DFT results

Within GGA-PBEsol, Co3InPbS2 [#166] (biaxial ε∥ = -1.5%, (0001) plane) is found to have an elastic strain energy of 6.025 meV atom⁻¹ and an average of the two in-plane principal stresses (tension taken as positive) of -4.152 GPa. ScLu2AlO6 [P-6m2] was studied in GGA-PBEsol, where its harmonic mean of the directional hole effective masses equals 1.546 m_e. fluorite cadmium fluoride [#225] (biaxial ε∥ = -2%, (111) plane) was studied in PW91, where its computed minimum direct energy gap equals 3.388 eV. Measurements on unstrained CdF2 (Fm-3m) find a smallest direct gap of 8.4 eV. Co2PtNi9 [#123] was studied in EAM (force field) (remark: without LO-TO splitting), where its ω_max(Γ) equals 312 cm^-1.